DFT results

brownmillerite Sr2In2O5 (Ima2), +0.8% uniaxial strain along [100] / DFT-PBEsol / lowest optical phonon at the zone centre (negative if imaginary) 58.72 cm⁻¹
TaW4 (I4/m) / DFT (r2SCAN) (remark: without LO-TO splitting) / highest zone-center phonon frequency 217 cm⁻¹
CsKCa2As2 (P4mm) / DFT-PBEsol / mean electron effective mass 0.24 electron masses
Rb2MgH4 (#139) / DFT (LDA) / formation energy -0.38 eV per atom
BaSiTe3 (#12) / DFT-PBEsol / volume 34.3 Å³ per atom
R-phase BiFeO3 / PBEsol0 / lowest optical phonon at the zone centre (negative if imaginary) 82.25 cm⁻¹
ZrS2 (#227) / DFT-PBEsol / computed smallest direct gap 0.280 eV
LuRuIn5 (#123), on the lattice of LaRuIn5 / DFT-PBEsol / density of states within about 0.2 eV of the Fermi level 0.434 states/eV per atom
MgCd2Se3 (#164), on the lattice of MgCd2S3 / LAK / computed band gap 1.07 eV
Gd3GaO (Pm-3m) / hybrid DFT (HSE06) (remark: not the ground state) / density of states within about 0.4 eV of the Fermi level 0.481 states/eV per atom / spin polarisation near the Fermi level 43.10 % / largest spin moment on one atom 7.161 μB
CoCu8 (#139) / DFT-PBEsol / transverse speed of sound in a polycrystal 2.562 km/s / elastic Debye temperature 382.8 K
hexagonal GaP / hybrid DFT (HSE06) / computed band gap 2.19 eV [experimental value: GaP (wurtzite, P63mc): band gap 2.13 eV (nanostructure, 4 K)]
Cd5STe4 (R3m) / hybrid DFT (HSE06) (remark: without LO-TO splitting) / highest zone-center phonon frequency 268 cm⁻¹
HgP2 (#164) / hybrid DFT (HSE06) / computed smallest direct gap 0.568 eV
SrZnSeO5 (#15), on the lattice of SrZnTeO5 / HISS / lowest optical phonon at the zone centre (negative if imaginary) -261.3 cm⁻¹
Cs2Rb2BeAsP (R3m) / PET-OMAD-S (machine-learned potential) / elastic Debye temperature 123.7 K